In experiments on CoPd (alloy, Fm-3m), the saturation moment per atom is 1.165 μB (magnetic induction). When CoPd in P3m1 is calculated with PBEsol, the magnetic moment is 1.1 μB/atom.
When RbNa7Ni2O6 in C2/m is calculated with r²SCAN, the magnetic moment is 0.0 μB/atom.
When FeNiB$_{2}$ in Imma (+4.5% (001) biaxial strain) is calculated with revPBE, the magnetic moment is 0.2 μB/atom.
When CrFeCo2P2 in P-62m is calculated with PBE, the magnetic moment is 0.6 μB/atom.
When WTaFe$_{2}$ in Fm-3m is calculated with PBE, the magnetic moment is 0.7 μB/atom.
We ran PBE+U on CoZnMn$_{4}$O$_{8}$ in F-43m and found that its magnetic moment is 0.9 μB/atom.
As measured, unstrained Ni3Pt (Cu3Au type (L1_2), ordered, Pm-3m) has a saturation moment per atom of 0.38 μB (annealed, ordered; extrapolated to 0 K). We ran PBE on Ni$_{3}$Pt in Pm-3m (in the Ni$_{3}$Fe lattice) and found that its magnetic moment is 0.5 μB/atom.
When Rb$_{2}$LiMoF$_{6}$ in Fm-3m (in the Cs$_{2}$LiMoF$_{6}$ lattice) is calculated with PBEsol, the magnetic moment is 0.3 μB/atom.